Crystal; Symmetry; Method; Remark; Result; experimental value
monoclinic ordered In0.5Ga0.5AlO3; No. 15; r2SCAN; -; "lattice contribution to the thermal conductivity along a at room temperature (Boltzmann transport, r2SCAN functional) 5.82 W/m-K; r2SCAN lattice thermal conductivity κ_L in the b direction at room temperature from the phonon Boltzmann equation 5.42 W/m-K; c-axis lattice thermal conductivity at room temperature from the Boltzmann transport equation with r2SCAN 7.47 W/m-K; phonon mean-free-path at a normalised accumulated thermal conductivity of 0.5 at room temperature (Peierls–Boltzmann equation, r²SCAN) 48.5 nm; average lattice thermal conductivity κ_L at room temperature without isotope scattering (Boltzmann transport equation, r2SCAN) 6.33 W/m-K; r2SCAN BTE 4ph share of heat-carrying phonon scattering at room temperature 5.7 %"; -
orthorhombic CsHoTe3Zn; No. 63; r2SCAN; -; "lattice contribution to the thermal conductivity along a at room temperature (Boltzmann transport, r2SCAN functional) 1.48 W/m-K; r2SCAN lattice thermal conductivity κ_L in the b direction at room temperature from the phonon Boltzmann equation 0.35 W/m-K; c-axis lattice thermal conductivity at room temperature from the Boltzmann transport equation with r2SCAN 0.85 W/m-K; phonon mean-free-path at a normalised accumulated thermal conductivity of 0.5 at room temperature (Peierls–Boltzmann equation, r²SCAN) 12.5 nm; average lattice thermal conductivity κ_L at room temperature without isotope scattering (Boltzmann transport equation, r2SCAN) 0.90 W/m-K; r2SCAN BTE 4ph share of heat-carrying phonon scattering at room temperature 14.8 %"; -
CuIn2AsS2; I-4m2; r2SCAN; without scattering by electrons; "lattice contribution to the thermal conductivity along a at room temperature (Boltzmann transport, r2SCAN functional) 6.76 W/m-K; r2SCAN lattice thermal conductivity κ_L in the b direction at room temperature from the phonon Boltzmann equation 6.76 W/m-K; c-axis lattice thermal conductivity at room temperature from the Boltzmann transport equation with r2SCAN 4.77 W/m-K; average lattice thermal conductivity κ_L at room temperature without isotope scattering (Boltzmann transport equation, r2SCAN) 6.11 W/m-K; maximum directional lattice thermal conductivity at room temperature from the Boltzmann transport equation with r2SCAN 6.76 W/m-K"; -
rhombohedral AlCdSbTe; No. 160; r²SCAN+rVV10; -; "lattice contribution to the thermal conductivity along a at room temperature (Boltzmann transport, r2SCAN functional) 9.09 W/m-K; r2SCAN lattice thermal conductivity κ_L in the b direction at room temperature from the phonon Boltzmann equation 9.09 W/m-K; c-axis lattice thermal conductivity at room temperature from the Boltzmann transport equation with r2SCAN 6.57 W/m-K; phonon mean-free-path at a normalised accumulated thermal conductivity of 0.5 at room temperature (Peierls–Boltzmann equation, r²SCAN) 53.9 nm; average lattice thermal conductivity κ_L at room temperature without isotope scattering (Boltzmann transport equation, r2SCAN) 8.40 W/m-K; r2SCAN BTE 4ph share of heat-carrying phonon scattering at room temperature 20.9 %"; -
rhombohedral BiSe3Y; No. 160; r²SCAN+rVV10; -; "lattice contribution to the thermal conductivity along a at room temperature (Boltzmann transport, r2SCAN functional) 3.93 W/m-K; r2SCAN lattice thermal conductivity κ_L in the b direction at room temperature from the phonon Boltzmann equation 3.93 W/m-K; phonon mean-free-path at a normalised accumulated thermal conductivity of 0.5 at room temperature (Peierls–Boltzmann equation, r²SCAN) 40.1 nm; r2SCAN BTE 4ph share of heat-carrying phonon scattering at room temperature 6.5 %; maximum directional lattice thermal conductivity at room temperature from the Boltzmann transport equation with r2SCAN 3.93 W/m-K"; -
monoclinic Bi2O2S3Sr2; No. 12; r2SCAN; -; "lattice contribution to the thermal conductivity along a at room temperature (Boltzmann transport, r2SCAN functional) 1.25 W/m-K; r2SCAN lattice thermal conductivity κ_L in the b direction at room temperature from the phonon Boltzmann equation 2.83 W/m-K; c-axis lattice thermal conductivity at room temperature from the Boltzmann transport equation with r2SCAN 0.99 W/m-K; phonon mean-free-path at a normalised accumulated thermal conductivity of 0.5 at room temperature (Peierls–Boltzmann equation, r²SCAN) 6.8 nm; average lattice thermal conductivity κ_L at room temperature without isotope scattering (Boltzmann transport equation, r2SCAN) 1.75 W/m-K; r2SCAN BTE 4ph share of heat-carrying phonon scattering at room temperature 13.3 %"; -
trigonal Al2F9In; No. 150; r2SCAN; -; "lattice contribution to the thermal conductivity along a at room temperature (Boltzmann transport, r2SCAN functional) 3.24 W/m-K; r2SCAN lattice thermal conductivity κ_L in the b direction at room temperature from the phonon Boltzmann equation 3.24 W/m-K; c-axis lattice thermal conductivity at room temperature from the Boltzmann transport equation with r2SCAN 5.20 W/m-K; phonon mean-free-path at a normalised accumulated thermal conductivity of 0.5 at room temperature (Peierls–Boltzmann equation, r²SCAN) 14.7 nm; average lattice thermal conductivity κ_L at room temperature without isotope scattering (Boltzmann transport equation, r2SCAN) 3.90 W/m-K; r2SCAN BTE 4ph share of heat-carrying phonon scattering at room temperature 10.0 %"; -
ilmenite zinc metastannate; -; r2SCAN; -; "lattice contribution to the thermal conductivity along a at room temperature (Boltzmann transport, r2SCAN functional) 7.61 W/m-K; r2SCAN lattice thermal conductivity κ_L in the b direction at room temperature from the phonon Boltzmann equation 7.61 W/m-K; c-axis lattice thermal conductivity at room temperature from the Boltzmann transport equation with r2SCAN 5.88 W/m-K; phonon mean-free-path at a normalised accumulated thermal conductivity of 0.5 at room temperature (Peierls–Boltzmann equation, r²SCAN) 46.1 nm; average lattice thermal conductivity κ_L at room temperature without isotope scattering (Boltzmann transport equation, r2SCAN) 7.12 W/m-K; r2SCAN BTE 4ph share of heat-carrying phonon scattering at room temperature 12.3 %"; -
monoclinic K2S7Sb4; No. 15; r²SCAN+rVV10; -; "lattice contribution to the thermal conductivity along a at room temperature (Boltzmann transport, r2SCAN functional) 0.72 W/m-K; r2SCAN lattice thermal conductivity κ_L in the b direction at room temperature from the phonon Boltzmann equation 0.55 W/m-K; c-axis lattice thermal conductivity at room temperature from the Boltzmann transport equation with r2SCAN 0.77 W/m-K; phonon mean-free-path at a normalised accumulated thermal conductivity of 0.5 at room temperature (Peierls–Boltzmann equation, r²SCAN) 12.9 nm; average lattice thermal conductivity κ_L at room temperature without isotope scattering (Boltzmann transport equation, r2SCAN) 0.67 W/m-K; r2SCAN BTE 4ph share of heat-carrying phonon scattering at room temperature 12.6 %"; -
chalcopyrite magnesium silicon arsenide; -; r2SCAN; -; "lattice contribution to the thermal conductivity along a at room temperature (Boltzmann transport, r2SCAN functional) 21.06 W/m-K; r2SCAN lattice thermal conductivity κ_L in the b direction at room temperature from the phonon Boltzmann equation 21.06 W/m-K; c-axis lattice thermal conductivity at room temperature from the Boltzmann transport equation with r2SCAN 21.37 W/m-K; phonon mean-free-path at a normalised accumulated thermal conductivity of 0.5 at room temperature (Peierls–Boltzmann equation, r²SCAN) 233.7 nm; average lattice thermal conductivity κ_L at room temperature without isotope scattering (Boltzmann transport equation, r2SCAN) 21.40 W/m-K; 4-phonon to total scattering rate ratio τ_4ph⁻¹/τ_tot⁻¹ for heat-carrying modes at room temperature (r2SCAN) 10.3 %"; -
RuSe2; Pa-3; r2SCAN; -; "lattice contribution to the thermal conductivity along a at room temperature (Boltzmann transport, r2SCAN functional) 22.23 W/m-K; r2SCAN lattice thermal conductivity κ_L in the b direction at room temperature from the phonon Boltzmann equation 22.23 W/m-K; c-axis lattice thermal conductivity at room temperature from the Boltzmann transport equation with r2SCAN 22.23 W/m-K; phonon mean-free-path at a normalised accumulated thermal conductivity of 0.5 at room temperature (Peierls–Boltzmann equation, r²SCAN) 55.9 nm; average lattice thermal conductivity κ_L at room temperature without isotope scattering (Boltzmann transport equation, r2SCAN) 26.86 W/m-K; r2SCAN BTE 4ph share of heat-carrying phonon scattering at room temperature 4.9 %"; -
rhombohedral ordered Cd0.8Zn0.2Se; No. 160; r2SCAN; -; "lattice contribution to the thermal conductivity along a at room temperature (Boltzmann transport, r2SCAN functional) 4.41 W/m-K; r2SCAN lattice thermal conductivity κ_L in the b direction at room temperature from the phonon Boltzmann equation 4.41 W/m-K; c-axis lattice thermal conductivity at room temperature from the Boltzmann transport equation with r2SCAN 4.42 W/m-K; phonon mean-free-path at a normalised accumulated thermal conductivity of 0.5 at room temperature (Peierls–Boltzmann equation, r²SCAN) 97.3 nm; average lattice thermal conductivity κ_L at room temperature without isotope scattering (Boltzmann transport equation, r2SCAN) 4.49 W/m-K; r2SCAN BTE 4ph share of heat-carrying phonon scattering at room temperature 27.1 %"; -
cubic F6VZr; No. 225; r2SCAN; without scattering by spins; "lattice contribution to the thermal conductivity along a at room temperature (Boltzmann transport, r2SCAN functional) 3.76 W/m-K; r2SCAN lattice thermal conductivity κ_L in the b direction at room temperature from the phonon Boltzmann equation 3.76 W/m-K; c-axis lattice thermal conductivity at room temperature from the Boltzmann transport equation with r2SCAN 3.76 W/m-K; average lattice thermal conductivity κ_L at room temperature without isotope scattering (Boltzmann transport equation, r2SCAN) 3.76 W/m-K; maximum directional lattice thermal conductivity at room temperature from the Boltzmann transport equation with r2SCAN 3.76 W/m-K"; -
hexagonal BaCF2O3Zn; No. 176; r2SCAN; -; "lattice contribution to the thermal conductivity along a at room temperature (Boltzmann transport, r2SCAN functional) 1.83 W/m-K; r2SCAN lattice thermal conductivity κ_L in the b direction at room temperature from the phonon Boltzmann equation 1.83 W/m-K; c-axis lattice thermal conductivity at room temperature from the Boltzmann transport equation with r2SCAN 1.98 W/m-K; phonon mean-free-path at a normalised accumulated thermal conductivity of 0.5 at room temperature (Peierls–Boltzmann equation, r²SCAN) 11.1 nm; average lattice thermal conductivity κ_L at room temperature without isotope scattering (Boltzmann transport equation, r2SCAN) 1.90 W/m-K; r2SCAN BTE 4ph share of heat-carrying phonon scattering at room temperature 10.6 %"; -
rhombohedral lithium antimonate; No. 148; r2SCAN; -; "lattice contribution to the thermal conductivity along a at room temperature (Boltzmann transport, r2SCAN functional) 12.43 W/m-K; r2SCAN lattice thermal conductivity κ_L in the b direction at room temperature from the phonon Boltzmann equation 12.43 W/m-K; c-axis lattice thermal conductivity at room temperature from the Boltzmann transport equation with r2SCAN 3.43 W/m-K; phonon mean-free-path at a normalised accumulated thermal conductivity of 0.5 at room temperature (Peierls–Boltzmann equation, r²SCAN) 32.3 nm; average lattice thermal conductivity κ_L at room temperature without isotope scattering (Boltzmann transport equation, r2SCAN) 9.47 W/m-K; r2SCAN BTE 4ph share of heat-carrying phonon scattering at room temperature 10.5 %"; -
ZnSnAsP; I212121; r2SCAN; -; "lattice contribution to the thermal conductivity along a at room temperature (Boltzmann transport, r2SCAN functional) 24.03 W/m-K; r2SCAN lattice thermal conductivity κ_L in the b direction at room temperature from the phonon Boltzmann equation 25.03 W/m-K; c-axis lattice thermal conductivity at room temperature from the Boltzmann transport equation with r2SCAN 22.66 W/m-K; phonon mean-free-path at a normalised accumulated thermal conductivity of 0.5 at room temperature (Peierls–Boltzmann equation, r²SCAN) 695.0 nm; average lattice thermal conductivity κ_L at room temperature without isotope scattering (Boltzmann transport equation, r2SCAN) 24.71 W/m-K; r2SCAN BTE 4ph share of heat-carrying phonon scattering at room temperature 10.6 %"; ZnSnAsP (alloy, I-42d): thermal conductivity = 2.3 W/(m K) (300 K, flash thermal diffusivity)